Computed values

[GGA-PBEsol] AlTaO4 (P2/c), neutral O vacancy (next to 1 Al and 2 Ta), 24-atom cell, from the pure elements: defect formation energy = 6.30 eV
[r²SCAN] orthorhombic W₂Ag(001) slab (Fmmm, #69), thickness t = 6.9 Å: D(E) averaged from about 0.2 eV below to about 0.2 eV above EF = 0.924 states/eV per atom
[HSE06@PBE] beta-gallium(III) oxide(100) slab, thickness t = 6.0 Å: theoretical Eg = 3.95 eV; vs lab value: bulk Ga2O3 (β, C2/m): optical gap = 4.7 eV (single crystal, (100) face, UV transmission)
[GGA-PBE] monoclinic ordered Cd₀.₅Zn₀.₅O (Cm, #8), manganese atom occupying a zinc lattice site (MnZn), +3% biaxial strain in the (101̄0) plane (indexed on the ordered cell), 11.1% Mn doping: length of lattice vector a = 5.716 Å, lattice parameter b = 3.520 Å, unit-cell parameter c = 6.118 Å, average of the 4 shortest interatomic distances from the doping site = 2.039 Å, ΔV_atom/V_atom = 0.124 %
[r2SCAN+D3(BJ)] 1T-tantalum disulfide: D(E) averaged from about 0.4 eV below to about 0.4 eV above EF = 0.443 states/eV per atom
[GGA-PBEsol] triclinic AuIn₂Sb₂ (P1̄, #2), neutral antimony antisite on the gold site (SbAu), 30-atom simulation cell: D(E) averaged from about 0.4 eV below to about 0.4 eV above EF = 0.407 states/eV per atom
[PBE+D3(BJ)] Sb2SeTe2 (R3m), sheet, 1 layer (remark: doubtful): electron affinity χ = 4.03 eV
[PW91] BeZn2S2Se (P3m1), (11-20) surface, 3.7 Å film: E_vac − E_VBM = 6.30 eV
[HSE] trigonal Cd₂AsCl(112̄0) slab (P3m1, #156), thickness t = 6.7 Å: theoretical Eg = 1.72 eV
[HSE03] hexagonal cesium magnesium chloride: theoretical widest DOS gap near the Fermi level EF = 6.211 eV, theoretical ε(lowest unoccupied) − ε(highest occupied) = 6.211 eV; vs lab value: band gap = 8.5 eV
[r²SCAN] CoAl6 (C2/m), (100) surface, 12.9 Å film: D(E) averaged from about 0.2 eV below to about 0.2 eV above EF = 0.347 states/eV per atom
[PET-OMat-S (machine-learned potential)] rhombohedral ordered Cd₀.₅Hg₀.₅Te (R3m, #160), antimony atom occupying a mercury lattice site (SbHg), 1 out of 7: substitutional energy = 0.95 eV
[GGA-PBEsol] rhombohedral ordered Ga₀.₄Al₀.₆As₀.₂Sb₀.₈(112̄0) slab (R3m, #160), thickness t = 6.4 Å (remark: doubtful): WF = 4.88 eV
[LDA] trigonal mercury(II) oxide (P3₂21, #154), chlorine atom occupying an oxygen lattice site (ClO), -0.75% biaxial strain in the (0001) plane, 1/12 doping (remark: doubtful: it includes the strain energy of another functional's geometry): substitutional energy = 0.86 eV
[PBE0@PBE] hexagonal InAlO₃(101̄0) slab (P6₃/mmc, #194), thickness t = 8.5 Å: theoretical Eg = 3.75 eV
[HSE] aluminum arsenide, (110) surface slab, thickness ≈ 8 Å, P substituted for the outermost As: theoretical Eg (direct) = 2.368 eV
[HSE03] CsRbPdCl6 (F-43m): theoretical Eg = 2.24 eV
[rev-vdW-DF2] Ga4Se3S (P3m1), Hg substituting for Ga (site 2 of 8), 12.5% Hg (remark: doubtful): net spin magnetization integrated over the cell = 0.166 μ_B, largest single-site spin moment (m_max) = 0.077 μ_B
[PET-OMat-S+D3(BJ) (machine-learned potential)] tetragonal ordered CdS₀.₅Se₀.₅ (P4̄m2, #115), neutral sulfur antisite on the selenium site (SSe), 32-atom supercell, elemental reference states: defect formation energy = -0.27 eV
[PBE0@PBE] rhombohedral Al₂CS(112̄0) slab (R3m, #160), thickness t = 5.2 Å (remark: doubtful: the step to a band edge, which was taken from another method's bands, may not hold here): theoretical Eg = 1.56 eV
[r²SCAN] trigonal Cd₅HgS₃Te₃ (P3m1, #156): formation energy per atom = -0.54 eV per atom
[r²SCAN] tetragonal YSc₂N₃ (I4/mmm, #139) (remark: without LO-TO splitting): ω_max(Γ) = 604 cm⁻¹
[PBE+D3] fluorite-type Al₂Cu(110) slab (Fm3̄m, #225), thickness t = 6.1 Å (remark: doubtful: it includes the strain energy of another functional's geometry): specific surface energy = 1.57 J m-2
[GGA-PBEsol] zinc-blende indium antimonide, mercury atom occupying an indium lattice site (HgIn), doped with 25% mercury: theoretical ε(lowest unoccupied) − ε(highest occupied) = 0.000 eV